DFT results

Task: estimate the revPBE result for GeSiO3 (Pm-3m).
Answer: E_form -1.53 eV per atom

Task: estimate the HSE result for CuSnO3 (R-3) (remark: not the ground state).
Answer: magnetic moment 0.00 Bohr magnetons per atom

Measurements on unstrained GaAsO4 (P3121) find a = 4.986, c = 11.375 Å (173 K, diffraction). Measurements on unstrained GaAsO4 (hexagonal, P3121) find a density of 4.2 g/cm³.
Q: What does GGA-PBE give for alpha-GaAsO4 (P3121) (-1.5% biaxial strain in the (11-20) plane)?
A: The cell parameter a is 5.074 Å, the unit-cell parameter c is 11.48 Å, the mass density is 4.005 g/cm^3, the mean NN distance is 1.739 Å, the minimum distance from As to its nearest neighbors is 1.714 Å and the longest As–neighbour distance in the first coordination sphere is 1.718 Å.

Task: estimate the PET-OMAD-S (machine-learned potential) result for Li4AgCl5 (#166) (+2% strain along [11-20], no Poisson relaxation).
Answer: strain energy per atom 1.151 meV/atom and uniaxial normal stress (compression negative) 1.054 GPa

Task: estimate the r²SCAN result for Ga2AlP3 (P3m1).
Answer: volume 20.4 Å^3/atom

Task: estimate the PBE+D3(BJ) result for TiMoS3Se (#156).
Answer: cell parameter a 3.248 Å, unit-cell parameter c 12.07 Å, mass density 4.802 g/cm^3 and mean NN distance 2.428 Å

Task: estimate the GGA-PBEsol result for WGeC2 (#156) (at the lattice parameters of WSiC2).
Answer: mean NN distance 1.936 Å and mean Ge-site bond distance (CN = 4) 1.920 Å

Task: estimate the optB88-vdW result for ordered WSe1.5S0.5 (#8) ((100) in-plane biaxial strain of -3%).
Answer: directionally averaged hole effective mass (harmonic mean) 1.055 mₑ, strain energy per atom 28.45 meV/atom and mean biaxial stress (tension positive) -7.667 GPa

As measured, unstrained VC (Fm-3m) has a shear modulus of 157 GPa (298 K), a Young's modulus of 422 GPa and a Poisson's ratio of 0.22 (298 K).
Q: What does SevenNet-l3i5 (machine-learned potential) give for VC (Fm-3m) (on the lattice of TaC)?
A: The isotropic shear modulus μ (Hill approximation) is 86.27 GPa, the aggregate Young's modulus Y (VRH) is 193.2 GPa, the c11 is 188.1 GPa, the c12 is 32.98 GPa, the c44 is 92.64 GPa and the polycrystalline Poisson's ratio ν (Hill average) is 0.120.

Task: estimate the WC result for L12 Ag3In (remark: doubtful).
Answer: electronic density of states near the Fermi level (within about 0.2 eV) 0.297 states/eV per atom

Q: What does r²SCAN give for CsCl-type ScCu?
A: The c44 is 51.29 GPa, the polycrystalline Poisson's ratio ν (Hill average) is 0.302, the longitudinal acoustic velocity (polycrystalline average) is 5.394 km/s, the vt (polycrystal) is 2.872 km/s and the Debye temperature (elastic) is 372.1 K.

Experiment gives ZnWO4 (P2/c) a formation enthalpy of -293 kcal/mol (298 K).
Task: estimate the DFT-LDA result for ZnWO4 (#13) (remark: doubtful: it includes the strain energy of another functional's geometry).
Answer: E_form -2.22 eV per atom

Task: estimate the GGA-PBEsol result for Sr3SiS (#156) (at a pressure of 4 GPa).
Answer: relative volume variation -14.94 %

Task: estimate the vdW-DF result for NbWS4 (P-6m2).
Answer: computed VBM–CBM gap 0.00 eV

Q: What does PET-MAD-S 1.6 (machine-learned potential) give for InGaO2 (P63/mmc)?
A: The volume is 12.7 Å^3/atom.

Task: estimate the PET-MAD-S 1.6+D3(BJ) (machine-learned potential) result for ordered InTe0.5Se0.5 (#160).
Answer: isotropic shear modulus μ (Hill approximation) 14.36 GPa, aggregate Young's modulus Y (VRH) 36.56 GPa, c11 61.85 GPa, c12 19.98 GPa, c13 12.55 GPa and c33 37.19 GPa